DFT-r2SCAN run on GeBi2Te4, atomically thin sheet, both in-plane lattice constants changed by +2% finished: calculated lowest direct bandgap = 1.291 eV
PBE+D3(BJ) run on In3Ga2AlN6 in P3m1 finished: calculated lowest direct bandgap = 0.287 eV
GW (G0W0 from PBEsol) run on trigonal In3GaSe3S in P3m1, -0.8% (0001) biaxial strain finished: calculated lowest direct bandgap = 1.168 eV
DFT-PBE run on alpha-lithium aluminum oxide, ε = +2.4% along [1-100], all other strain components zero finished: calculated lowest direct bandgap = 5.898 eV
PW91 run on cubic cuprous sulfide in Pn-3m finished: calculated lowest direct bandgap = 1.620 eV [expt.: Cu2S (monoclinic low chalcocite, P21/c): smallest direct gap 1.28 eV (nanostructure, film, UV-visible reflectance)]
DFT-PBEsol run on monoclinic LN in C2/m, -2.25% (010) biaxial strain, out-of-plane dimension fixed finished: calculated lowest direct bandgap = 3.516 eV [expt.: unstrained LiNbO3 (R3c): smallest direct gap 4.0 eV (single crystal, 298 K, direct transition)]
HSEsol run on hexagonal GaBNAs in P-6m2, under 0.5 GPa finished: calculated lowest direct bandgap = 0.354 eV
DFT-PBEsol run on orthorhombic PZT 50/50 in Pmm2, input geometry: Pmm2, No. 25 finished: calculated lowest direct bandgap = 2.284 eV
HSE06@PBE run on SiGe in R-3m finished: calculated lowest direct bandgap = 1.520 eV
rVV10 run on trigonal GeBiSb3Te7 in P3m1 finished: calculated lowest direct bandgap = 0.203 eV
HSE06@PBE run on rock-salt zinc(II) oxide in Fm-3m finished: calculated lowest direct bandgap = 3.391 eV [expt.: ZnO (P63mc): band gap 3.2 eV (bulk)]
DFT (LDA) run on HfZrSeS3O2, sheet finished: calculated lowest direct bandgap = 1.173 eV
DFT-PBEsol run on rhombohedral GeSe in R3m finished: calculated lowest direct bandgap = 0.291 eV [expt.: GeSe (Pnma): smallest direct gap 1.15 eV (single crystal, room-temperature absorption)]
DFT-PBE run on tetragonal ordered Ga0.6Al0.4Sb in I-4m2 finished: calculated lowest direct bandgap = 0.225 eV [expt.: Ga0.6Al0.4Sb (alloy, F-43m): band gap 1.16 eV (300 K, cast ingot, p-type 8.6e17 to 2.8e18 cm-3, optical)]
HSE06@PBE run on tetragonal Na2Zn2O3 in P43212 finished: calculated lowest direct bandgap = 3.020 eV
HSE06@PBE run on monoclinic aluminium phosphate in P21 finished: calculated lowest direct bandgap = 7.278 eV
DFT (LDA) run on rhombohedral RbBe2BO3F2 in R32 finished: calculated lowest direct bandgap = 5.594 eV [expt.: optical gap 7.75 eV (UV absorption edge)]
DFT (LDA) run on monoclinic AgBi2S3Br in P21/m, uniaxial [100] strain of +1.2% finished: calculated lowest direct bandgap = 1.092 eV
HSE06@PBE run on monoclinic ordered GeSe0.75Te0.25 in Pm, -1.2% (001) biaxial strain finished: calculated lowest direct bandgap = 1.134 eV
HSE06@PBE run on rhombohedral ordered Mg0.5Zn0.5O in R3m, -1.6% (0001) biaxial strain finished: calculated lowest direct bandgap = 3.378 eV [expt.: Mg0.5Zn0.5O (alloy, P63mc): band gap 4.5 eV (film)]
HSE06@PBE run on orthorhombic Sn2AsF in Pmn21 (remark: doubtful: the step to a band edge, which was taken from another method's bands, may not hold here) finished: calculated lowest direct bandgap = 1.153 eV
DFT-HSE06 run on AlCl3 in Pm-3m finished: calculated lowest direct bandgap = 2.568 eV
HSE03 run on elpasolite dipotassium sodium hexafluoroaluminate, +2% (111) biaxial strain finished: calculated lowest direct bandgap = 8.896 eV
DFT-PBEsol run on orthorhombic BaCaTi2O6 in Pmm2, keeping the BaSrTi2O6 lattice finished: calculated lowest direct bandgap = 2.254 eV